Computed values

We ran DFT-PBE on HgSnCO (space group R3m) (remark: without LO-TO splitting) and found that its top optical phonon is 566 cm⁻¹.
When Ba₃ZrNb₂O₉ (space group P4/mmm) is calculated with DFT-PBEsol, the density of states within about 0.4 eV of the Fermi level is 0.176 states/eV per atom.
When ordered Sn₀.₂Si₀.₈ (space group Cm) (ε_biax = +1% in the (010) plane) is calculated with HSE06@PBE, the computed band gap is 0.76 eV.
When ordered Hf₀.₇₅Zr₀.₂₅N (space group Cmmm) is calculated with PW91, the density of states within about 0.2 eV of the Fermi level is 0.319 states/eV per atom.
We ran DFT-PBE on PbSbAsO₆ (space group P312) (ε_biax = +2% in the (0001) plane) and found that its static permittivity is 20.1.
We ran PET-OMAD-S (machine-learned potential) on SnCSi₆ (space group R3m) and found that its lowest optical phonon at the zone centre (negative if imaginary) is 103.1 cm⁻¹.
When KInH₂O₂ (space group Pm) is calculated with SevenNet-l3i5 (machine-learned potential) (remark: doubtful: it relaxed to a cell whose proportions differ from the given one's by over 8%), the volume is 14.6 Å³ per atom.
We ran DFT-PBEsol on a 2D sheet of ordered Hf₀.₅Zr₀.₅Se₂ (ε_xx = +3%, other strain components zero, x ∥ shortest lattice vector) and found that its ionization potential is 5.55 eV.
When CoSbO₄ (space group I-4m2) is calculated with r2SCAN+rVV10 (remark: doubtful), the largest spin moment on one atom is 1.654 μB.
When TiCuAl₂ (space group Imm2) (+3% uniaxial strain parallel to [010]) is calculated with DFT-PBE, the volume is 15.3 Å³ per atom.
When ScTl3V2O8 (space group P-3m1) is calculated with DFT (r2SCAN), the largest spin moment on one atom is 0.000 μB.
When orthorhombic BaTiO₃ is calculated with DFT-PBEsol, the volume is 12.8 Å³ per atom. In the lab, it shows a volume of 12.87 Å³/atom (diffraction).
We ran DFT-PBEsol on RbScCuN₂ (space group P-4m2) (remark: doubtful: it includes the strain energy of another functional's geometry) and found that its energy of formation is -0.46 eV per atom.
We ran DFT-PBE on β-cristobalite SiO₂ (space group Fd-3m) (-1.2% uniaxial strain parallel to [111]) and found that its volume is 17.2 Å³ per atom. In experiments on unstrained SiO2 (Fd-3m), the volume is 15.04 Å³/atom (diffraction).
When fluorite-type PtSn₂ (space group Fm-3m) (lattice parameters set to PtIn₂ values) is calculated with PET-OMat-S (machine-learned potential), the lowest optical phonon at the zone centre (negative if imaginary) is 127.9 cm⁻¹.
We ran TPSS on ScPb₂TaO₆ (space group Amm2) (remark: doubtful) and found that its mean electron mass is 0.85 electron masses.
We ran DFT-PBEsol on α-V₂O₅ (space group Pmmn) ((100) biaxial strain, ε_∥ = +1%, ε_⊥ = 0) and found that its mean distance to the nearest neighbour is 1.693 Å, its shortest distance from O to its first shell of neighbours is 1.582 Å and its longest distance from O to its first shell of neighbours is 2.041 Å.
We ran revPBE+D3(BJ) on berndtite (SnS₂) (space group P-3m1) (+2% uniaxial strain parallel to [1-100]) and found that its volume is 21.8 Å³ per atom.
We ran HSEsol on a 2D sheet of ZrS₂ and found that its ionization potential is 7.06 eV.
We ran PET-OMAD-S (machine-learned potential) on HfNbO₄ (space group I4₁/amd) and found that its volume is 10.3 Å³ per atom.
We ran DFT-PBEsol on C36 Laves phase NbCo₂ and found that its volume is 12.3 Å³ per atom. As measured, NbCo2 (Fd-3m) has a volume of 12.95 Å³/atom (diffraction).
When ordered AlP₀.₅Sb₀.₅ (space group R3m) (ε_biax = -2% in the (0001) plane) is calculated with DFT-PBEsol, the lowest optical phonon at the zone centre (negative if imaginary) is 66.91 cm⁻¹.
We ran DFT-PBEsol on α-Ta₂C (space group P-3m1) (ε_biax = -1.2% in the (0001) plane) and found that its lowest optical phonon at the zone centre (negative if imaginary) is 129.3 cm⁻¹.
We ran DFT (r2SCAN) on ordered MgS₀.₇₅Te₀.₂₅ (space group Pm) (+0.75% uniaxial strain parallel to [010]) and found that its hole mass (harmonic mean over directions) is 0.704 m_e, its energy relative to the unstrained cell is 0.239 meV/atom and its uniaxial stress, positive in tension is 0.395 GPa.